Calculated properties

| Compound | Symmetry | System | experiment | Functional | Result |
|---|---|---|---|---|---|
| SbOBr | - | free-standing 2D crystal | - | rSCAN | CBM depth below vacuum 5.07 eV |
| KAuO2 | P21/c | - | KAuO2 (Pmmm): volume = 15.75 Å³/atom (diffraction) | DFT-PBE | volume 16.5 A^3/atom |
| NbW₂MoS₈ | P6̄m2 | antimony on the sulfur site (site 4 of 4), 12.5% Sb | - | r²SCAN+D3(BJ) | cell length a 3.181 Å; c 25.76 Å; average distance from the dopant site to its 3 nearest neighbors 2.990 Å; change in average atomic volume 3.137 % |
| SnPtS4 | P2/m | - | - | PET-OMat-S+D3(BJ) (machine-learned potential) | min. optical phonon freq. at Γ (imag. as negative) 102.0 cm^-1 |
| Hf2V2GeSi | P4mm | Mo substituting for V, 1 in 8 | - | PET-OMAD-S (machine-learned potential) | substitution energy E_sub 0.17 eV |
| InBP₂ | R3m | (112̄0) face, 7.4 Å film | - | RPBE | CBM depth below vacuum 4.27 eV |
| Hf₃Zr₃N₄O₆ | Cm | carbon on the nitrogen site (site 4 of 4), 1 in 8 | - | r²SCAN+D3(BJ)-ATM | computed largest energy gap near the Fermi level 1.949 eV; computed ε(lowest unoccupied) − ε(highest occupied) 0.560 eV |
| Cs2SnClI5 | I4mm | - | - | AM05 | enthalpy of formation -1.09 eV per atom |
| SiP | - | free-standing 2D crystal | - | DFT (LDA) | CBM depth below vacuum 4.24 eV |
| Hf₃Ti₂N₅ | R3̄m | carbon on the nitrogen site (site 2 of 3), 20% C | - | TPSS | mean density of states in a window of roughly ±0.4 eV centred on EF 0.359 states/eV per atom |
| FeCoPtNi | Pmm2 | (110) face, 4.2 Å film | - | DFT-PBEsol | magnetic moment 1.45 μB per atom |
| LaYO₃ | P3̄m1 | (112̄0) face, 7.5 Å film | - | DFT-PBE | computed electronic band gap 3.20 eV |
| ScAlCTe | R3m | (112̄0) face, 7.6 Å film | - | DFT-PBE | computed electronic band gap 0.67 eV |
| rhombohedral CrCl3 | R-3 | sheet, 2 layers | - | r²SCAN+rVV10 | maximum site-projected spin moment 2.701 μB |
| tetragonal GeO₂ | - | (001) face, 5.8 Å film | - | DFT-PBEsol | VBM depth below vacuum 7.83 eV |
| TaWSe₄ | - | antimony on the tungsten site in a sheet, 25% Sb | - | DFT-r2SCAN | work function 5.46 eV |